Simulation summary

B3LYP run on LiNbO3 in P4mm, #99 finished: calculated smallest direct gap = 4.454 eV; vs experimental value: LiNbO3 (R3c): smallest direct gap 4.0 eV (single crystal, 298 K, direct transition)
EAM (force field) run on Ti2AlCu in P4/mmm (remark: without LO-TO splitting) finished: highest zone-center phonon frequency = 286 cm-1
PBEsol run on Ta2Nb5N7 in C2/m, #12 finished: lattice constant a = 10.24 Å, lattice constant b = 3.074 Å, lattice constant c = 9.414 Å, density = 10.43 g/cm³, mean distance to the nearest neighbour = 2.165 Å, β of the conventional cell = 96.32 °
rSCAN run on W6C5 in C2/m, #12, uniaxial [100] strain of +1.5% finished: calculated band gap = 0.00 eV
SevenNet-l3i5 (machine-learned potential) run on CuNi3In2 in P-6m2 finished: volume = 16.0 Å³/atom
PET-OMAD-S (machine-learned potential) run on LiAsF6 in R-3, #148, uniaxial [11-20] strain of -3% finished: energy relative to the unstrained cell = 0.997 meV/atom, uniaxial stress, positive in tension = -0.893 GPa
HSE06@PBE run on YAl3O6 in C2/m, -3.6% biaxial strain in the (001) plane, other dimensions held finished: calculated smallest direct gap = 6.947 eV
HSE06 run on TiSiC2 in P3m1, #156, uniaxial [1-100] strain of -2.4% finished: calculated band gap = 1.51 eV
PBEsol run on NiCu2 in I4/mmm finished: resistivity times mean free path, ρλ (along c) = 8.410 10⁻¹⁶ Ω m²
vdW-DF-C09 run on MgGeN2 in R-3m, #166 finished: elastic Debye temperature = 829.7 K
PBEsol run on Cs2Cu2TiSe4 in P42/mcm, #132, (001) biaxial strain, ε = -1% finished: calculated smallest direct gap = 1.535 eV
PBE+D3(BJ) run on Pt2Te2SeS in P3m1, #156 finished: formation energy = -0.38 eV/atom
r2SCAN+rVV10 run on cubic PdSe2 finished: volume = 20.0 Å³/atom; vs experimental value: PdSe2 (Pbca): volume 21.20 Å³/atom (diffraction)
LDA run on GaAlAsSb in Pmm2, #25, (001) biaxial strain, ε = -3% finished: lowest optical phonon at the zone centre (negative if imaginary) = 60.46 cm⁻¹
PET-MAD-S 1.6 (machine-learned potential) run on Pb2HfSnO6 in I4/m, #87, pressurized to 8 GPa finished: volume = 13.1 Å³/atom
r2SCAN run on IrMoO5 in Amm2, #38, (001) biaxial strain, ε = +2.4% finished: lattice constant a = 3.853 Å, lattice constant b = 4.016 Å, lattice constant c = 12.27 Å, density = 6.439 g/cm³, mean distance to the nearest neighbour = 1.913 Å, shortest distance from Ir to its first shell of neighbours = 1.926 Å